| Formula | Symmetry | System | Method | Remark | Result | experimental value |
|---|---|---|---|---|---|---|
| KMgSb | #129 | -4.5% biaxial strain in the (001) plane | rSCAN | doubtful | hole mass (harmonic mean over directions) 0.500 m_e | - |
| NbNi$_2$Zn | #123 | - | PBEsol | - | energy of formation -0.2 eV/atom | - |
| Hf$_3$SSe$_5$ | #146 | +1% biaxial strain in the (0001) plane | r2SCAN+D3(BJ) | doubtful | hole mass (harmonic mean over directions) 0.613 m_e | - |
| tetragonal PbTiO3 | P4mm | at 7.5 GPa | PBEsol | without LO-TO splitting | top optical phonon 593 cm-1 | PbTiO3 (tetragonal, P4mm) at ambient pressure: highest zone-centre phonon 794 cm⁻¹ (single crystal, A1(LO3) mode, Raman) |
| MgTl2C2 | P-3m1 | - | PBEsol | - | density of states within about 0.2 eV of the Fermi level 0.375 states/eV per atom | - |
| wurtzite AlSb | - | -0.5% biaxial strain in the (11-20) plane | SevenNet-l3i5 (machine-learned potential) | - | energy relative to the unstrained cell 0.338 meV/atom; mean in-plane stress, positive in tension -0.360 GPa | - |
| Cu$_2$NF | #115 | +3% biaxial strain in the (001) plane | SCAN | - | calculated band gap 0.0 eV | - |
| BaTi$_3$O$_6$ | #123 | - | r²SCAN | doubtful: it includes the strain energy of another functional's geometry | energy of formation -3.0 eV/atom | - |
| TiNb$_2$MoCo$_8$ | #115 | -1% biaxial strain in the (100) plane | PBE | - | lattice constant c 6.611 Å; density 9.045 g/cm³; mean distance to the nearest neighbour 2.462 Å; shortest distance from Nb to its first shell of neighbours 2.700 Å; longest distance from Nb to its first shell of neighbours 2.917 Å; strain normal to the (100) plane 0.766 % | - |
| GaAl$_3$O$_6$ | #146 | +1.5% biaxial strain in the (0001) plane, other dimensions held | LDA | - | calculated smallest direct gap 4.792 eV | GaAl3O6 (alloy, R-3c): band gap 7.88 eV (film, XPS energy-loss onset) |
| A15 Cr$_3$Ge | - | -1% uniaxial strain along [110] | PBEsol | - | density 8.214 g/cm³; mean distance to the nearest neighbour 2.323 Å; shortest distance from Ge to its first shell of neighbours 2.513 Å; longest distance from Ge to its first shell of neighbours 2.534 Å; mean transverse strain 0.273 % | unstrained Cr3Ge (cubic, Pm-3n): density 7.68 g/cm³ (theoretical) |
| KLiSe$_2$ | #194 | - | LDA | - | mean electron mass 0.47 m_e | - |